{"compound": "PtSnSe", "space_group": "Pca21, no. 29", "method": "GW (G0W0 from r²SCAN)", "computed electronic band gap [eV]": 0.6}
{"compound": "SrMnSbO6", "space_group": "P312", "method": "HSE", "computed electronic band gap [eV]": 0.5}
{"compound": "CaLaMgTaO6", "space_group": "Pc", "method": "GW (G0W0 from r²SCAN)", "computed electronic band gap [eV]": 6.5}
{"compound": "Cu2GaBSe4", "space_group": "I-4", "method": "GW (G0W0 from r²SCAN)", "computed electronic band gap [eV]": 2.1}
{"compound": "Fr3Co2Cl8", "space_group": "R-3m, no. 166", "method": "HSE", "computed electronic band gap [eV]": 0.5}
{"compound": "copper diphosphide", "space_group": "P21/c, no. 14", "system": "with r2SCAN cell and atomic positions", "experiment": "band gap 1.55 eV (optical absorption edge at room temperature)", "method": "G0W0 from HSE06", "computed electronic band gap [eV]": 1.6}
{"compound": "La2ZnGe", "space_group": "P21/m, no. 11", "method": "r²SCAN", "computed electronic band gap [eV]": 0.0}
{"compound": "wurtzite-derived cadmium germanium nitride", "method": "GW (G0W0 from r²SCAN)", "computed electronic band gap [eV]": 2.4}
{"compound": "half-Heusler YNiBi", "method": "GW (G0W0 from r²SCAN)", "computed electronic band gap [eV]": 0.5}
{"compound": "CsCu5S3", "space_group": "Pmma", "experiment": "band gap 1.41 eV (UV-vis diffuse reflectance)", "method": "GW (G0W0 from r²SCAN)", "computed electronic band gap [eV]": 1.2}
{"compound": "CdPa4O10", "space_group": "I4/m", "method": "HSE", "computed electronic band gap [eV]": 0.1}
{"compound": "Ca2AgBiS4", "space_group": "Fmm2, no. 42", "method": "GW (G0W0 from r²SCAN)", "computed electronic band gap [eV]": 1.5}
{"compound": "chalcostibite CuSbS2", "space_group": "Pnma", "system": "on the r2SCAN+rVV10 structure", "experiment": "optical gap 1.5 eV (surface oxidised to antimony oxide, optical measurements)", "method": "G0W0 from PBE", "computed electronic band gap [eV]": 1.6}
{"compound": "Cs2AgInCl6 double perovskite", "space_group": "Fm-3m", "system": "on the r2SCAN+rVV10 structure", "method": "G0W0 from r²SCAN, plus r²SCAN's shift by spin-orbit coupling", "computed electronic band gap [eV]": 3.4}
{"compound": "Ni(CO3)(O2)", "space_group": "P1", "method": "HSE", "computed electronic band gap [eV]": 3.3}
{"compound": "ZrRuIrGa", "space_group": "F-43m, no. 216", "method": "GW (G0W0 from HSE06)", "computed electronic band gap [eV]": 0.1}
{"compound": "delafossite CuScO2", "space_group": "R-3m", "experiment": "optical gap 3.88 eV (3-layer polytype, powder, UV-vis absorption spectra)", "method": "GW (G0W0 from r²SCAN)", "computed electronic band gap [eV]": 3.8}
{"compound": "YVO4", "space_group": "I41/amd", "system": "on the r2SCAN structure", "experiment": "band gap 3.7 eV (host lattice of activated phosphor)", "method": "G0W0 from HSE06", "computed electronic band gap [eV]": 5.3}
{"compound": "RbCuZrS3", "space_group": "Cmcm, no. 63", "system": "with r2SCAN cell and atomic positions", "experiment": "band gap 1.44 eV (diffuse reflectance)", "method": "G0W0 from r²SCAN", "computed electronic band gap [eV]": 1.7}
{"compound": "Zn3InAlO6", "space_group": "R3m, no. 160", "method": "GW (G0W0 from r²SCAN)", "computed electronic band gap [eV]": 3.8}
{"compound": "Cu2ZnGeTe2S2", "space_group": "C2, no. 5", "method": "GW (G0W0 from r²SCAN)", "computed electronic band gap [eV]": 0.9}
{"compound": "thorium oxyselenide", "space_group": "P4/nmm, no. 129", "system": "with r2SCAN cell and atomic positions", "experiment": "band gap 1.65 eV (single crystal, single-crystal optical absorption)", "method": "HLE17", "computed electronic band gap [eV]": 1.3}
{"compound": "Cu2InAlS4", "space_group": "I-4, no. 82", "method": "GW (G0W0 from r²SCAN)", "computed electronic band gap [eV]": 2.1}
{"compound": "K3AgCu2Br8", "space_group": "P-3m1, no. 164", "method": "HSE", "computed electronic band gap [eV]": 0.6}
{"compound": "Ba3Sr2Sb3", "space_group": "P63/mcm, no. 193", "method": "r²SCAN+rVV10", "computed electronic band gap [eV]": 0.4}
{"compound": "AgCuIn2S4", "space_group": "I-42m, no. 121", "method": "GW (G0W0 from r²SCAN)", "computed electronic band gap [eV]": 0.9}
{"compound": "Ce2AgO2S2", "space_group": "P-3m1, no. 164", "method": "HSE", "computed electronic band gap [eV]": 0.2}
{"compound": "Ra2EuBiO6", "space_group": "C2/m, no. 12", "method": "r²SCAN", "computed electronic band gap [eV]": 0.4}
{"compound": "Y2CoFeO6", "space_group": "C2/m, no. 12", "method": "HSE", "computed electronic band gap [eV]": 2.8}
{"compound": "Cu2InBSe4", "space_group": "I-4, no. 82", "method": "GW (G0W0 from r²SCAN)", "computed electronic band gap [eV]": 1.7}
{"compound": "AlVTe2O8", "space_group": "P21/c, no. 14", "system": "using the r2SCAN-rVV10 relaxed structure", "experiment": "band gap 2.9 eV (UV-vis diffuse reflectance)", "method": "G0W0 from r²SCAN, plus r²SCAN's shift by spin-orbit coupling", "computed electronic band gap [eV]": 4.5}
{"compound": "MnGa2AsO8", "space_group": "Cmmm", "method": "HSE", "computed electronic band gap [eV]": 0.1}